Simulation summary

We ran r2SCAN+rVV10 on WC-type MoN and found that its volume per atom is 10 Å³ per atom. When MoN (P63mc) is measured, the volume is 10.01 Å³/atom (diffraction).